DFT results

compound  symmetry  case  theory  result  measured
ordered Ag2Te0.5Se2.5  No. 87  -  r2SCAN  unit-cell parameter a 8.867 Å; unit-cell parameter c 5.556 Å; ρ 7.253 g cm⁻³; average nearest-neighbour interatomic distance 2.743 Å; smallest interatomic separation 2.735 Å  -
TaIr7  No. 225  -  r2SCAN  unit-cell parameter a 7.744 Å  -
La5Y3S8  R-3m  P substituting for S (next to 3 La and 3 Y), 12.5% P  r2SCAN  unit-cell parameter a 8.146 Å; unit-cell parameter c 20.14 Å; average bond length at the dopant site (6 nearest neighbors) 2.842 Å; relative variation of the volume per atom 1.214 %  -
Pt4NiCu11  No. 69  point defect Au_Cu (site 5 of 5), 1 in 22  r2SCAN  unit-cell parameter a 7.425 Å; cell length b 7.334 Å; unit-cell parameter c 14.84 Å; average bond length at the dopant site (12 nearest neighbors) 2.677 Å; relative variation of the volume per atom 1.621 %  -
YbRu2Ge2  No. 139  -  r2SCAN  unit-cell parameter a 4.232 Å; unit-cell parameter c 9.885 Å; ρ 9.762 g cm⁻³; average nearest-neighbour interatomic distance 2.586 Å; smallest interatomic separation 2.420 Å  a = 4.21, c = 9.757 Å (tetragonal ThCr2Si2 type, 300 K, X-ray powder diffraction)
Ga6P2AsSb3  No. 156  point defect Se_Sb (site 2 of 3), 1 in 9  r2SCAN  unit-cell parameter a 4.135 Å; unit-cell parameter c 20.18 Å; average bond length at the dopant site (4 nearest neighbors) 2.563 Å; relative variation of the volume per atom -0.090 %  -
Pd2Sn  Pnma  Al substituting for Sn, 1 in 8  r2SCAN  unit-cell parameter a 5.700 Å; cell length b 4.280 Å; unit-cell parameter c 8.121 Å; average bond length at the dopant site (10 nearest neighbors) 2.712 Å; relative variation of the volume per atom -1.736 %  -
RhGe4  No. 152  -  r2SCAN  unit-cell parameter a 6.216 Å; unit-cell parameter c 7.829 Å; ρ 7.481 g cm⁻³; average nearest-neighbour interatomic distance 2.540 Å; smallest interatomic separation 2.516 Å  a = 6.19, c = 7.802 Å (hexagonal, synthesised at 2.5 GPa), density 7.5 g/cm³ (experimental, not X-ray)
LaPt2ZnSi  No. 129  -  r2SCAN  unit-cell parameter a 4.239 Å; unit-cell parameter c 10.47 Å; ρ 10.99 g cm⁻³; average nearest-neighbour interatomic distance 2.621 Å; smallest interatomic separation 2.416 Å  -
Cu2HgSnS2Te2  No. 42  point defect Na_Hg, 1 in 4  r2SCAN  unit-cell parameter a 8.367 Å; cell length b 8.374 Å; unit-cell parameter c 11.71 Å; average bond length at the dopant site (4 nearest neighbors) 2.793 Å; relative variation of the volume per atom -0.005 %  -
Rb4AuI2Cl  No. 10  point defect Se_Cl, 1 in 4  HSE06  unit-cell parameter a 8.758 Å; cell length b 5.117 Å; unit-cell parameter c 8.859 Å; average bond length at the dopant site (6 nearest neighbors) 3.592 Å; relative variation of the volume per atom 1.212 %  -
Fe5Co2Pd2Ni  No. 123  point defect Mn_Fe (next to 4 Co, 4 Fe and 4 Pd), 10% Mn  r2SCAN  unit-cell parameter a 2.740 Å; unit-cell parameter c 16.59 Å; average bond length at the dopant site (12 nearest neighbors) 2.635 Å; relative variation of the volume per atom 0.817 %  -